## GaTeCl [Pnnm, orthorhombic], two-dimensional (2D) nanosheet, 3 layers thick
HSE06+D3(BJ)-ATM results
ionization potential (IP): 7.11 eV

## elemental silicon (Si) [Cmcm, orthorhombic]
r²SCAN results
mean atomic volume: 20.2 Å3/atom
observed: Si (Fd-3m): volume 20.02 Å³/atom (diffraction)

## PtAu3 [C2/m], (010) surface, 8.5 Å film
EAM (force field) results
surface energy γ: 0.73 J/m^2

## Ti3CoPd2Ge3 [Amm2], (010) surface, 5.7 Å film
PBE results
average nearest-neighbor distance: 2.537 angstrom
slab thickness d between the centres of the outermost atoms: 3.949 angstrom
minimum interatomic distance: 2.496 angstrom